At the r2SCAN+rVV10 level, In$_{2}$SbAs (space group P3m1, #156) shows a net magnetic moment of 0.0 μB/atom.
At the r2SCAN+rVV10 level, GeSiSe$_{4}$ (space group Pc, #7) shows a net magnetic moment of 0.0 μB/atom.
At the rev-vdW-DF2 level, BiTaCl8 (space group C2/c) shows a net magnetic moment of 0.0 μB/atom.
According to r2SCAN+rVV10, ThTe$_{2}$ (space group P4/nmm, #129) has a net magnetic moment of 0.0 μB/atom.
At the r²SCAN level, Sr$_{2}$TaP$_{2}$ (space group P$\bar{1}$, #2) shows a net magnetic moment of 0.0 μB/atom.
At the r²SCAN level, Ba$_{3}$WInP$_{4}$ (space group P$\bar{1}$, #2) shows a net magnetic moment of 0.0 μB/atom.
At the r2SCAN+rVV10 level, LaBi3O6 (space group Cmcm) shows a net magnetic moment of 0.0 μB/atom.
At the PBE0 level, V$_{2}$O(PO$_{4}$) (space group C2/c, #15) shows a net magnetic moment of 0.1 μB/atom. Experimentally, VP0.5O2.5 (alloy, C2/c) has a saturation moment per atom of 0.0675 μB (2 K, magnetisation).
According to r2SCAN+rVV10, Ru2Ag3As5 (space group Pnma) has a net magnetic moment of 0.0 μB/atom.
According to r2SCAN+rVV10, BaCr2Te4 (space group Pnma) (remark: the magnetic order is undecided) has a net magnetic moment of 0.9 μB/atom.
At the r2SCAN+U level, NaMnMoO$_{4}$F (space group C2/c, #15) shows a net magnetic moment of 0.0 μB/atom.
According to r²SCAN, SrTa$_{2}$H$_{6}$ (space group Fd$\bar{3}$m, #227) has a net magnetic moment of 0.0 μB/atom.
According to r2SCAN+rVV10, BiSc3O6 (space group P21) has a net magnetic moment of 0.0 μB/atom.
According to r²SCAN, La$_{3}$CrTiN$_{6}$ (space group Cm, #8) (remark: the magnetic order is undecided) has a net magnetic moment of 0.1 μB/atom.
According to r2SCAN+U+rVV10, BaVS$_{3}$ (space group Cmcm, #63) has a net magnetic moment of 0.0 μB/atom.
At the r²SCAN level, Ba$_{3}$Ti$_{6}$Ta$_{2}$O$_{21}$ (space group P6$_{3}$/mcm, #193) (remark: the magnetic order is undecided) shows a net magnetic moment of 0.1 μB/atom.